{"compound": "YMoO₄", "space_group": "C2/c, #15", "method": "OFR2", "remark": "doubtful: it includes the strain energy of another functional's geometry", "formation enthalpy [eV per atom]": -2.8}
{"compound": "Ca2LaTaO6", "space_group": "C2/m", "method": "AM05", "calculated lowest direct band-gap energy E_dir [eV]": 3.553}
{"compound": "HfTi₂Os₃Al₆", "space_group": "Imm2, #44", "method": "HISS", "calculated energy band gap [eV]": 0.7}
{"compound": "zinc-blende CdTe", "space_group": "F-43m", "system": "+4.5% shear strain between [001] and [110]", "method": "Stillinger-Weber (force field)", "remark": "without LO-TO splitting", "highest phonon wavenumber at q = 0 (without LO–TO splitting) [cm⁻¹]": 170, "expt.": "unstrained CdTe (F-43m): highest zone-centre phonon = 141 cm⁻¹ (Raman scattering)"}
{"compound": "GaS", "space_group": "R-3m", "system": "-3% uniaxial strain along [11-20]", "method": "revPBE0", "calculated energy band gap [eV]": 3.1, "expt.": "GaS (3-layer polytype, R-3m): band gap = 2.55 eV (film, room-temperature photoluminescence)"}
{"compound": "Ti₂Ag", "space_group": "I4/mmm, #139", "system": "-2% uniaxial strain along [100]", "method": "r2SCAN", "remark": "without LO-TO splitting", "highest phonon wavenumber at q = 0 (without LO–TO splitting) [cm⁻¹]": 294}
{"compound": "Zr₂InC MAX phase", "method": "PBEsol", "intrinsic resistivity at 300 K [μΩ·cm]": 15}
{"compound": "Zn5S4Te", "space_group": "P3m1", "system": "-2% uniaxial strain along [1-100]", "method": "PBEsol", "lowest zone-center optical phonon frequency (negative if imaginary) [cm⁻¹]": 21.95}
{"compound": "Co₂AlSi", "space_group": "Fm-3m, #225", "system": "-0.8% biaxial strain in the (110) plane", "method": "HSE06", "calculated energy band gap [eV]": 0.0}
{"compound": "Cu₂AlBiO₆", "space_group": "R3, #146", "method": "PBEsol", "D(E) averaged from about 0.2 eV below to about 0.2 eV above E_F [states/eV per atom]": 0.510, "spin polarisation near the Fermi level [%]": -94.65, "maximum site-projected spin moment [μ_B]": 0.632}
{"compound": "In₃GaAs₂Bi₂", "space_group": "Pmm2, #25", "method": "PET-OMAD-S (machine-learned potential)", "arithmetic mean of the Voigt and Reuss shear moduli [GPa]": 17.41, "Young's modulus (Voigt–Reuss–Hill average) [GPa]": 46.11, "Poisson's ratio ν_H in the Hill approximation": 0.324, "polycrystalline longitudinal elastic wave velocity v_l [km s⁻¹]": 3.205, "polycrystalline transverse sound velocity [km s⁻¹]": 1.635, "Debye temperature derived from elastic moduli [K]": 173.1}
{"compound": "Al₂B₃N₅", "space_group": "Imm2, #44", "system": "at 6 GPa", "method": "PBEsol", "lowest zone-center optical phonon frequency (negative if imaginary) [cm⁻¹]": 244.8, "Tr(κ_L)/3 at 300 K [W/m·K]": 121.1, "average lattice thermal conductivity of the isotopically pure crystal at 300 K [W/m·K]": 125.8}
{"compound": "Ga₄Al₃PAs₆", "space_group": "R3m, #160", "system": "+3% uniaxial strain along [0001]", "method": "SevenNet-0 (machine-learned potential)", "lowest zone-center optical phonon frequency (negative if imaginary) [cm⁻¹]": 33.85}
{"compound": "Al₆N₂P₂SbAs", "space_group": "P1, #1", "method": "PBEsol", "remark": "doubtful: it relaxed to a cell whose proportions differ from the given one's by over 8%", "polycrystalline longitudinal elastic wave velocity v_l [km s⁻¹]": 6.720, "polycrystalline transverse sound velocity [km s⁻¹]": 3.684, "Debye temperature derived from elastic moduli [K]": 468.9}
{"compound": "SrCaBr₄", "space_group": "Cmmm, #65", "method": "G0W0+BSE", "E_b (lowest direct exciton) [eV]": 0.777, "refractive index at λ = 589 nm from the Bethe–Salpeter equation": 1.767}
{"compound": "Cd₂HgZnTe₄", "space_group": "P-4m2, #115", "method": "LDA", "remark": "doubtful: the gap is so narrow that the bands may be inverted", "conduction-band effective mass [mₑ]": 0.03}